Calculated properties

With PET-OMAD-S (machine-learned potential), we obtain for PtCoO2 in R-3m (+1.5% shear strain between [1-100] and [11-20]) an energy relative to the unstrained cell of 0.823 meV/atom and a shear stress of 1.705 GPa.

Calculations on Ba3AsBr3 in Pm-3m, #221 with GGA-PBEsol (remark: doubtful) yield a mean electronic relative permittivity of 5.828 and a long-wavelength refractive index (mean over directions) of 2.414.

Calculations on ScCd3AlO6 in R3m, #160 (at 8 GPa) with GW (G0W0 from PBEsol) yield a theoretical smallest direct gap of 1.879 eV.

With PET-OMAD-S (machine-learned potential), we obtain for BaSrGeSe4 in Pm a formation energy of -1.31 eV/atom.

With HSE03, we obtain for Hf3GeSn2 in P3m1, #156 (on the lattice of Pb3GeSn2) (remark: doubtful: a control may not isolate what it is meant to, or may not be quite as described) a density of states within about 0.2 eV of the Fermi level of 0.674 states/eV per atom.

Calculations on NaLaTe2 in R-3m, #166 with SCAN+rVV10 yield an electron effective mass of 0.48 m_e.

Calculations on RuZn2Ge in P63/mmc with GGA-PBEsol yield an elastic constant C33 of 193.8 GPa, an elastic constant C44 of 49.68 GPa, a Poisson's ratio (Hill average) of 0.342, a longitudinal speed of sound in a polycrystal of 4.957 km/s, a transverse speed of sound in a polycrystal of 2.432 km/s and an elastic Debye temperature of 328.8 K.

Calculations on VMo2S3Se3 in P3m1, #156 with rVV10 (remark: doubtful) yield a density of states within about 0.2 eV of the Fermi level of 0.492 states/eV per atom and a largest spin moment on one atom of 0.608 μB.

Calculations on SnSi4O9 in C2, #5 with MACE-MPA-0 (machine-learned potential) yield a shear modulus (Hill average) of 55.05 GPa, a Young's modulus (Hill average) of 141.6 GPa, a Poisson's ratio (Hill average) of 0.286, a longitudinal speed of sound in a polycrystal of 6.887 km/s, a transverse speed of sound in a polycrystal of 3.769 km/s and an elastic Debye temperature of 554.6 K.

Calculations on GaBr (gallium(I) bromide) in C2/m, #12 with HSE06+D3(BJ) yield a theoretical band gap of 1.13 eV.

Calculations on MgHg3RhNi in C2/m, #12 (at 8 GPa) with optB88-vdW yield a density of states within about 0.2 eV of the Fermi level of 0.422 states/eV per atom.

With HISS, we obtain for WMoIrCo in Pmmm, #47 a density of states within about 0.2 eV of the Fermi level of 0.344 states/eV per atom and a mean Fermi velocity of 8.476 10⁵ m/s.

With GGA-PBEsol, we obtain for IrPdO4 in Cmmm (+2.25% biaxial strain in the (001) plane) a theoretical band gap of 0.00 eV.

With N12, we obtain for Au2Ag8InSb in C2/m a formation energy of -0.06 eV/atom.

With GGA-PBEsol, we obtain for NaCl-type barium telluride (+1.5% biaxial strain in the (001) plane) a volume of 43.2 Å³/atom. Measurements on unstrained BaTe (Fm-3m) find a volume of 42.62 Å³/atom (diffraction).

Calculations on ordered Cs2Te0.5Se0.5 in P4/mmm, #123 with PBEsol+D3(BJ)-ATM yield a formation energy of -1.09 eV/atom.

With MACE-MPA-0 (machine-learned potential), we obtain for RbBaSb in P6_3/mmc, #194 a bulk modulus of 25 GPa.

With HSE, we obtain for CaGe2O5 in P-1 (+2% biaxial strain in the (100) plane) (remark: without LO-TO splitting) a highest zone-center phonon of 857 cm-1.

With OFR2, we obtain for Si3As4 in Fd-3m a density of states within about 0.4 eV of the Fermi level of 0.421 states/eV per atom.

Calculations on Na2HfI6 in R-3, #148 with GGA-PBEsol (remark: doubtful: it includes the strain energy of another functional's geometry) yield a formation energy of -1.28 eV/atom.

With r²SCAN, we obtain for HgTlBiSnBr4 in Cm (remark: without LO-TO splitting) a highest zone-center phonon of 153 cm-1.

Calculations on RbCdYBr5Cl in P1, #1 (+1% uniaxial strain along [001]) with HSE yield a theoretical band gap of 4.67 eV.

Calculations on TaNb2Mn3Co3Ga3 in Imm2 with HSE yield a formation energy of 0.13 eV/atom.

With optB88-vdW, we obtain for NaAg3HfS4 in P-43m, #215 a volume of 25.9 Å³/atom.